formula; space group; system; method; remark; result; experiment
Sr2HfZrO6; Amm2; -; GGA-PBE; -; formation energy from the elements -3.3 eV per atom; -
PdTe2 (palladium ditelluride); -; two-dimensional structure; HSE06@PBE; -; VBM depth below vacuum 5.7 eV; -
AuSb2; Fm-3m; on the lattice of AuGa2; revPBE+D3(BJ); -; electronic DOS in a window of about ±0.2 eV centered on the Fermi energy 0.444 states/eV per atom; -
HfZr2TiSe8; #10; (100) biaxial strain, ε_∥ = +1%, ε_⊥ = 0; r2SCAN+D3(BJ); -; "strain energy E_s 2.048 meV per atom; average in-plane stress (σ_xx + σ_yy)/2 (tensile > 0) 1.422 GPa"; -
tetragonal tungsten disilicide; -; -; SevenNet-0 (machine-learned potential); -; energy relative to the P6222 phase -34.17 meV per atom; -
Cu2O; Pn-3m; -; GGA-PBEsol; -; average volume per atom 13 Å3/atom; volume 12.96 Å³/atom (diffraction)
CuGaI4; #82; ε_biax = +1.5% in the (001) plane; GGA-PBE; doubtful; CBM effective mass 0.79 m_e; -
YScN2; P4/mmm; -; WC; doubtful; "Voigt–Reuss–Hill shear modulus 138.5 GPa; VRH-averaged elastic modulus E 331.2 GPa; C11 364.2 GPa; C12 84.50 GPa; C13 88.87 GPa; C33 379.2 GPa"; -